formula & symmetry & case & method & remark & result & expt. \\
\hline
cubic aluminum nitride & F-43m & +2% biaxial strain in the (001) plane, other dimensions held & SCAN & - & ΔE vs. the undeformed cell 11.95 meV/atom; average of the two in-plane principal stresses (tension taken as positive) 8.978 GPa & - \\
monoclinic SrCaSc2As2O2 & Pm & - & MACE-MPA-0 (machine-learned potential) & without LO-TO splitting & highest-frequency Γ mode without LO–TO splitting 473 cm^-1 & - \\
tetragonal Zn5GaSn & P4/mmm & - & OFR2 & - & electronic density of states near the Fermi level (within about 0.2 eV) 0.328 states/eV per atom & - \\
Rh2Ni4In2BC & I4/mmm & - & optB86b-vdW & doubtful: it includes the strain energy of another functional's geometry & formation enthalpy -0.17 eV per atom & - \\
Rb2GeClBr3 & Immm & - & rev-vdW-DF2 & without LO-TO splitting & highest-frequency Γ mode without LO–TO splitting 124 cm^-1 & - \\
tetragonal InZr3 & I4/mmm & - & HISS & without LO-TO splitting & highest-frequency Γ mode without LO–TO splitting 221 cm^-1 & - \\
orthorhombic Ca3GeF2 & Cmcm & - & DFT (PBEsol) & doubtful & one-third of the trace of the high-frequency dielectric tensor 10.51; static refractive index n(0) averaged over directions 3.241 & - \\
monoclinic Ca3Nb2O8 & C2/m & - & DFT (PBEsol) & - & one-third of the trace of the high-frequency dielectric tensor 3.743; static refractive index n(0) averaged over directions 1.935 & - \\
hexagonal molybdenum(VI) oxide & P63 & -2.4% biaxial strain in the (10-10) plane & PET-OMat-S (machine-learned potential) & - & mean atomic volume 12.1 Å3/atom & unstrained MoO3 (Pnma): volume = 12.69 Å³/atom (diffraction) \\
cubic Sc3SnO & Pm-3m & on the lattice of La3SnO & DFT-LDA & - & electronic density of states near the Fermi level (within about 0.2 eV) 1.560 states/eV per atom & - \\
orthorhombic tin(II) telluride & Pnma & at 1 GPa & r²SCAN+rVV10 & without LO-TO splitting & highest-frequency Γ mode without LO–TO splitting 148 cm^-1 & - \\
La2CdCuSi2 & P-6m2 & - & r2SCAN meta-GGA & - & electronic density of states near the Fermi level (within about 0.2 eV) 0.736 states/eV per atom; isotropically averaged Drude plasma energy 2.479 eV; ħω_p,ab 2.835 eV; orientation-averaged ρλ product 22.84 10⁻¹⁶ Ω m²; bulk resistivity × MFP, basal plane 18.60 10⁻¹⁶ Ω m²; bulk resistivity × MFP, c direction 41.95 10⁻¹⁶ Ω m² & - \\
weberite-type La3TaO7 & - & - & r²SCAN+D3(BJ)+SOC & - & mean atomic volume 14.8 Å3/atom & - \\
rhombohedral InGeS & R-3m & - & r2SCAN meta-GGA & - & theoretical Eg (direct) 0.674 eV & - \\
NbW2Mo & Fm-3m & - & rev-vdW-DF2 & - & mean atomic volume 16.2 Å3/atom & - \\
orthorhombic NaBeN & Cmce & - & DFT (PBEsol) & - & theoretical Eg (direct) 1.215 eV & - \\